[r²SCAN+rVV10] Pr2GeBr2 (P-3m1, No. 164): average volume per atom = 32.0 Å³ per atom
[r²SCAN+rVV10] ThSr2BaSe7 (Imm2, No. 44): average volume per atom = 29.9 Å³ per atom
[DFT (r2SCAN)] Ni2Sc2Ge (Immm, No. 71): average volume per atom = 15.6 Å³ per atom
[DFT (r2SCAN)] IrY3C4 (Immm, No. 71): average volume per atom = 13.9 Å³ per atom
[DFT (r2SCAN)] ZnPtPd14 (P4/mmm, No. 123): average volume per atom = 14.9 Å³ per atom
[r²SCAN+rVV10] ErCsGeTe3 (P21/m, No. 11): average volume per atom = 37.7 Å³ per atom
[r²SCAN+rVV10] ethylene glycol (C2H6O2): average volume per atom = 7.4 Å³ per atom
[r²SCAN+rVV10] HgK6S4 (P63mc, No. 186): average volume per atom = 29.6 Å³ per atom [experiment: volume 29.95 Å³/atom (diffraction)]
[DFT (r2SCAN)] Ag2CrO4 (Pnma): average volume per atom = 13.7 Å³ per atom [experiment: volume 13.99 Å³/atom (diffraction)]
[DFT (r2SCAN)] PdYAs (Pnma, No. 62): average volume per atom = 19.2 Å³ per atom
[DFT (r2SCAN)] Ga3CuRh4La2 (P-4m2, No. 115): average volume per atom = 18.5 Å³ per atom
[r²SCAN+U+rVV10] Cu(NH3)2CO3 (P21/c, No. 14): average volume per atom = 8.1 Å³ per atom [experiment: volume 8.48 Å³/atom (diffraction)]
[DFT (r2SCAN)] MoScB3 (Cmcm, No. 63): average volume per atom = 9.9 Å³ per atom
[r²SCAN+rVV10] Tl3Ce2USe6 (C2/m): average volume per atom = 30.7 Å³ per atom
[r²SCAN+U] CrNaF4 (P21/c, No. 14): average volume per atom = 12.4 Å³ per atom
[DFT (r2SCAN)] Cd2SrP2 (P-3m1, No. 164): average volume per atom = 24.0 Å³ per atom